{"formula": "PdPtSr4", "sg": "#12", "xc": "PBEsol", "calculated band gap [eV]": 0.0}
{"formula": "AuPdSn", "sg": "#44", "xc": "LDA", "remark": "doubtful: it relaxed to a cell whose proportions differ from the given one's by over 8%", "volume [Å³ per atom]": 19}
{"formula": "Ni2Si2Y", "sg": "#139", "case": "(110) in-plane biaxial strain of +1%", "xc": "PBEsol", "remark": "without LO-TO splitting", "highest zone-center phonon [cm⁻¹]": 385}
{"formula": "SnS2", "sg": "P21", "xc": "SevenNet-0 (machine-learned potential)", "volume [Å³ per atom]": 31}
{"formula": "ZrNbSn", "sg": "I4/mmm", "case": "+2% biaxial strain in the (110) plane", "xc": "HSE06", "lowest optical phonon at the zone centre (negative if imaginary) [cm⁻¹]": 87.69}
{"formula": "IrNb6Sn", "sg": "#200", "xc": "HSE06", "lowest optical phonon at the zone centre (negative if imaginary) [cm⁻¹]": 112.3}
{"formula": "ordered Cd0.5Hg0.5O", "sg": "#194", "observed": "Cd0.5Hg0.5O (C2/m): volume 15.04 Å³/atom (diffraction)", "xc": "MACE-MPA-0 (machine-learned potential)", "volume [Å³ per atom]": 17}
{"formula": "AsBaBiO6Sr", "sg": "#146", "xc": "PBEsol", "formation energy [eV per atom]": -2.0}
{"formula": "Ba2CdCaSe4", "sg": "P2/m", "case": "on the lattice of Ba2SrCaSe4", "xc": "HISS", "calculated band gap [eV]": 2.5}
{"formula": "Bi2BrO4Sm", "sg": "#123", "xc": "MACE-MPA-0 (machine-learned potential)", "lowest optical phonon at the zone centre (negative if imaginary) [cm⁻¹]": 51.09}
{"formula": "Au8CrZr", "sg": "#83", "xc": "PBEsol+DMFT", "largest lasting moment of a d shell in the paramagnet [μB]": 4.334, "largest instantaneous moment of a d shell [μB]": 4.420}
{"formula": "Cu2ZnSnS3Se", "sg": "P1", "xc": "PET-OMAD-S+D3(BJ) (machine-learned potential)", "volume [Å³ per atom]": 20}